Simulation summary

compound  space group  system  method  remark  result  experimental value
zinc-blende GaAs  F-43m  -  PET-OMAD-S (machine-learned potential)  -  cell volume per atom 23 Å3/atom  volume = 22.59 Å³/atom (diffraction)
Fe3Pd  P-6m2  -  r2SCAN  -  magnetization M 2.2 Bohr magnetons per atom  -
LiFeS2O8  C2/m  under 4 GPa  PBEsol0  -  largest single-site spin moment (m_max) 4.273 Bohr magnetons  LiFeS2O8 (P21/c) at ambient pressure: ordered moment = 4.33 μB (for Fe, 1.85 K, neutron powder diffraction)
wurtzite HgS  -  -  PBE  -  unit cell dimension a 4.246 angstrom; c-axis length 6.931 angstrom; density ρ 7.141 g/cm^3; average nearest-neighbor distance ⟨d_NN⟩ 2.596 angstrom; shortest center-to-vertex distance in the S coordination polyhedron 2.596 angstrom; d_max from S to its first coordination shell 2.610 angstrom  HgS (alpha, P3121): density = 8.1 g/cm³ (298 K)
WN2  P-6m2  [1-100] axis strained uniaxially by +1%  PBEsol  without LO-TO splitting  highest phonon wavenumber at q = 0 (without LO–TO splitting) 1088 cm-1  -
Zr3GeO8  C2/m  -  rigid-ion Morse (force field)  -  cell volume per atom 12 Å3/atom  Zr3GeO8 (I-42m): volume = 10.91 Å³/atom (diffraction)
polar orthorhombic HfO2  Pca21  -  HSE06@PBE  -  calculated electronic band gap 6.2 eV  HfO2 (phase not stated): band gap = 5.68 eV
ScGaAlN3  I4mm  under biaxial strain of -3% in the (001) plane, other dimensions fixed  PBEsol  doubtful  mean clamped-ion dielectric constant 12.47; static refractive index n(0) averaged over directions 3.531  -
K6ZnS4  P63mc  [11-20] axis strained uniaxially by -0.75%  LDA  doubtful  harmonic average of the effective mass of holes over crystal directions 1.288 m0  -
orthorhombic LaInO3  Pnma  +2% biaxial strain in the (001) plane  PBE0@PBE  -  calculated electronic band gap 4.6 eV  -
MoSSe  P-6m2  -  LDA  -  min. optical phonon freq. at Γ (imag. as negative) 32.54 cm-1  -
Au4N3Cl3  C2  -  PBE  without LO-TO splitting  highest phonon wavenumber at q = 0 (without LO–TO splitting) 576 cm-1  -
WTiSe3Te  -  sheet, +1.5% biaxial strain in its plane  PBEsol  -  electronic DOS in a window of about ±0.2 eV centered on the Fermi energy 0.583 states/eV per atom  -
TaMoN2  P-6m2  -  LDA  -  cell volume per atom 10 Å3/atom  -
CdF2  Pbcn  -  PBE  -  density ρ 5.293 g/cm^3; average nearest-neighbor distance ⟨d_NN⟩ 2.235 angstrom; unit cell dimension a 5.300 angstrom; unit-cell parameter b 6.185 angstrom; c-axis length 5.757 angstrom; average of the 6 shortest interatomic distances from the Cd site 2.278 angstrom  CdF2 (Fm-3m): density = 6.33 g/cm³ (298 K)
AlBN2  P-4m2  -  PW91  -  cell volume per atom 8 Å3/atom  -
IrCo2  I4/mcm  -  revPBE  -  magnetization M 1.3 Bohr magnetons per atom  -
Sr5Bi3  P63/mcm  +0.75% uniaxial strain along [1-100]  PBEsol  -  unit cell dimension a 9.692 angstrom; c-axis length 7.393 angstrom; density ρ 5.908 g/cm^3; average nearest-neighbor distance ⟨d_NN⟩ 3.360 angstrom; shortest center-to-vertex distance in the Bi coordination polyhedron 3.310 angstrom; d_max from Bi to its first coordination shell 4.262 angstrom  unstrained Sr5Bi3 (Mn5Si3 type, P63/mcm): a = 9.63, c = 7.67 Å, density = 5.77 g/cm³ (X-ray diffraction)
Mn2Fe2V2O9  P-3c1  -  PBE+U  -  unit cell dimension a 5.171 angstrom; c-axis length 14.13 angstrom  -
Fe2PBr  R-3m  under 6 GPa  revTPSS  -  magnetization M 0.5 Bohr magnetons per atom  -
t-ZrO2  -  -  PBEsol  without LO-TO splitting  highest phonon wavenumber at q = 0 (without LO–TO splitting) 641 cm-1  highest zone-centre phonon = 648 cm⁻¹ (tetragonal, powder, Raman spectroscopy)
SrPbTi2O6  P4/mmm  +1.5% (001) biaxial strain  PET-MAD-S 1.6 (machine-learned potential)  -  energy relative to the unstrained structure 5.637 meV per atom; mean in-plane normal stress in the tension-positive convention 4.871 GPa  -
PbCaHfZrO6  F-43m  -  r2SCAN  -  density ρ 7.293 g/cm^3; average nearest-neighbor distance ⟨d_NN⟩ 2.222 angstrom; unit cell dimension a 8.234 angstrom; average of the 12 shortest interatomic distances from the Pb site 2.911 angstrom  -
rock-salt SiC  -  -  GFN1-xTB (tight binding)  without LO-TO splitting  highest phonon wavenumber at q = 0 (without LO–TO splitting) 300 cm-1  SiC (3C (zinc blende), F-43m): highest zone-centre phonon = 797.5 cm⁻¹ (292 K, FTIR reflectance)
ScTaO4  Cmmm  under biaxial strain of -3% in the (100) plane, other dimensions fixed  MACE-MPA-0 (machine-learned potential)  -  energy relative to the unstrained structure 35.88 meV per atom; mean in-plane normal stress in the tension-positive convention -17.08 GPa  -
ordered Zr0.5Ti0.5O2  I-4m2  +1% (001) biaxial strain  PET-MAD-S 1.6 (machine-learned potential)  -  energy relative to the unstrained structure 2.107 meV per atom; mean in-plane normal stress in the tension-positive convention 2.627 GPa  -
Bi2Te2Se  -  sheet, biaxial in-plane strain ε = +1%  PBE+D3(BJ)  doubtful  ionization potential (IP) 6.0 eV  -
cinnabar-type CdTe  -  -  PBEsol  -  cell volume per atom 30 Å3/atom  CdTe (F-43m): volume = 34.01 Å³/atom (diffraction)
CuMnO2  P-1  under 1.5 GPa  r2SCAN  -  d_max from O to its first coordination shell 1.935 angstrom; ΔV/V -1.282 %  -
H4Pb2CuO4Cl2  P4mm  +2% biaxial strain in the (001) plane, other dimensions held  PBEsol  -  largest single-site spin moment (m_max) 0.606 Bohr magnetons; energy relative to the unstrained structure 3.156 meV per atom; mean in-plane normal stress in the tension-positive convention 2.029 GPa  -
Ta2O5  I4/mmm  under 4.5 GPa  PBE  -  ΔV/V -3.046 %  -
ilmenite-type LiAsO3  R-3  +1.6% biaxial strain in the (0001) plane, other dimensions held  GW (G0W0@PBE)  -  calculated direct band gap 5.744 eV  -